First-principles data

compound & space group & case & functional & remark & result & measured \\
\hline
delta-Al3Ni2 & P-3m1 & +1.6% uniaxial strain along [0001] & SevenNet-l3i5 (machine-learned potential) & - & volume per atom 13.9 A^3/atom & - \\
GaB2N3 & #12 & - & LDA & - & conduction-band effective mass 0.55 m_e & - \\
HfZrTiN3 & P3m1 & -1.2% biaxial strain in the (0001) plane & optB88-vdW & - & electronic density of states near the Fermi level (within about 0.2 eV) 0.348 states/eV per atom & - \\
MnRh2O4 & Fd-3m & +2.4% biaxial strain in the (001) plane & CHGNet 0.3.0 (machine-learned potential) & - & strain energy per atom 2.027 meV atom⁻¹; average in-plane stress (tensile positive) 1.342 GPa & - \\
lanthanum manganese silicide LaMn2Si2 & #139 & - & r2SCAN & - & electronic density of states near the Fermi level (within about 0.2 eV) 0.610 states/eV per atom; spin polarisation of the electronic states near the Fermi level -41.61 %; largest on-site spin moment 2.349 μB & ordered moment 2.4 μB (for Mn, roughly, the total moment in a canted structure, at 2 K, by neutron diffraction) \\
ThSbSe & P4/nmm & - & SevenNet-0 (machine-learned potential) & - & lowest optical phonon frequency at Γ (imaginary shown as negative) 39.73 cm^-1 & - \\
Ga2AlNAs2 & #6 & - & PBE & - & bulk elastic modulus 80 GPa & - \\
intermetallic LiZrNbAg & #25 & +1% biaxial strain in the (100) plane & PET-OMat-S (machine-learned potential) & - & volume per atom 18.5 A^3/atom & - \\
sodium samarium sulfide NaSmS2 & #123 & -0.8% biaxial strain in the (001) plane & PBE & - & lattice strain perpendicular to the (001) planes 0.193 % & - \\
WSSe & - & two-dimensional (2D) nanosheet & r2SCAN & doubtful & conduction band minimum below the vacuum level 4.22 eV & - \\
stannite-type Cu2CdSnSe4 & - & - & PBEsol & - & volume per atom 24.1 A^3/atom & volume 24.26 Å³/atom (diffraction) \\
scandium aluminum oxide ScAlO3 & #15 & at 8 GPa & r2SCAN & - & longest Al bond length in the first coordination shell 1.864 Å; volume change -3.483 % & - \\